DFT results

C (R-3)
functional: r2SCAN meta-GGA
V/N: 5.6 Å3/atom
experimental value: C (Fd-3m): volume = 5.67 Å³/atom (303 K, diffraction)

ordered Ga<sub>0.5</sub>Al<sub>0.5</sub>N (R3m)
functional: PET-OMAD-S (machine-learned potential)
V/N: 10.9 Å3/atom

ZrTeO5 (Amm2)
functional: DFT (PBEsol)
V/N: 14.5 Å3/atom

ordered Mo<sub>0.5</sub>W<sub>0.5</sub>S<sub>3</sub> (P4mm)
functional: DFT (PBE)
V/N: 33.3 Å3/atom